First-principles data

Calculations on cubic LuB₁₂ (Fm-3m) (wavelength: 633, thickness: 10) with r²SCAN, from the optical spectrum yield a plasma energy of the free electrons of 5.45 eV. Experimentally, it has a plasma energy of 4.9 eV (at 20 K, by infrared reflectivity and ellipsometry, on a single crystal).

With GGA-PBEsol, we obtain for orthorhombic SrCa₂Pd (Cmcm) a formation energy of -0.39 eV/atom.

Calculations on NaAgMgTe2 (P3m1) with r²SCAN+rVV10 yield a density of 4.90 g/cm³, an energy above competing phases of 7 meV/atom and a cohesive energy of 3.01 eV/atom.

With r2SCAN meta-GGA, we obtain for tetragonal K₂HgI₂F₂ (I4/mmm) an electronic permittivity by r2SCAN of 3.43.

Calculations on tetragonal (NF₄)(HF₂) (I-4m2) with r²SCAN+D4 yield a density of 2.12 g/cm³ and an energy above competing phases of 29 meV/atom.

Calculations on rhombohedral CaSnN₂ (R-3m) with HSE06 hybrid DFT yield a volume of 12.9 Å³/atom.

With r²SCAN+rVV10, from the Fermi surface, we obtain for monoclinic Y₃Si₃Cl₂ (C2/m) a mean plasma frequency of 2.10 eV.

With derived from perturbation theory for the dielectric response (r²SCAN), we obtain for Ca2PdTe (R-3m) a largest principal refractive index of 3.68 and a mean Born charge of Pd of -1.63 e.

Calculations on CaPdSn (F-43m) with r²SCAN, from the optical spectrum yield a plasma energy of the free electrons of 5.27 eV.

With r²SCAN, averaged at 300 K, we obtain for trigonal CsLiAl₂Sb₂ (P3m1) a mean hole mass of 0.34 mₑ.

Calculations on tetragonal BaEuS₆ (P-4) with r2SCAN meta-GGA yield a volume of 23.4 Å³/atom.

Calculations on Rb4WRe2O12 (P-3m1) with r2SCAN meta-GGA yield an electronic permittivity of 2.54, a lowest optical vibration at Γ of -33 cm⁻¹ and a highest vibration at Γ, with the longitudinal shift of 1010 cm⁻¹.

Calculations on 3R-BN with r²SCAN, static, by perturbation theory yield a powder-averaged static d of 9.57 pm/V and a largest static d for like polarisations of 13.82 pm/V.

With r2SCAN meta-GGA, we obtain for tetragonal Pd₉Hg₂Pb (I4mm) a formation energy of -0.20 eV/atom.

Calculations on tetragonal LiIn₂PS₂ (P-4m2) with r²SCAN+rVV10 with independent particles and r²SCAN+rVV10's gap yield an electronic permittivity by independent particles of 6.65 and a spread of the onset of absorption between polarisations of 0.34 eV.

Calculations on orthorhombic KNaPdTe₂ (Cmc2₁) (NM calculation) with r2SCAN meta-GGA yield a density of 4.39 g/cm³ and a cohesive energy of 2.95 eV/atom.

Calculations on La2Co2I (P63/mmc) with r²SCAN+rVV10 yield a volume of 26.0 Å³/atom.

Calculations on orthorhombic SnBrCl (Pnma) with r²SCAN+rVV10 yield a density of 4.72 g/cm³, an energy above competing phases of 8 meV/atom and a cohesive energy of 3.12 eV/atom.

Calculations on IrAs3 (Im-3) with r2SCAN meta-GGA yield a mean lattice thermal conductivity with one isotope of each element at 300 K by the Boltzmann equation in r2SCAN of 24.74 W/(m K) and a share of the heat-carrying phonons' scattering that is by four-phonon collisions at 300 K by the Boltzmann equation in r2SCAN of 2 %.

Calculations on tetragonal LiScO₂ (I4₁/amd) with r2SCAN meta-GGA yield a mass of the electrons' large polaron of 1.216 mₑ, a Fröhlich coupling α of the electrons of 2.51, a binding of the electrons' large polaron of 207.2 meV, a mean energy of the longitudinal polar phonons of 81 meV, an electronic permittivity behind the polarons of 3.94 and a static permittivity behind the polarons of 23.0.

With r²SCAN+rVV10, we obtain for high-temperature monoclinic BiPO₄ a formation energy of -2.14 eV/atom. Experimentally, BiPO4 (monoclinic, P21/c) has a formation enthalpy of -1173 kJ/mol, or -2.026 eV/atom.

With r²SCAN+rVV10, we obtain for orthorhombic CsBa₂LuS₄ (Cmmm) a calculated band gap of 2.27 eV.

Calculations on CsNbN2 (I-42d) with r2SCAN meta-GGA (remark: without LO-TO splitting) yield a highest zone-center phonon frequency of 1040 cm-1.

With r2SCAN meta-GGA, we obtain for monoclinic CsRbAu (C2/m) a formation energy of -0.24 eV/atom.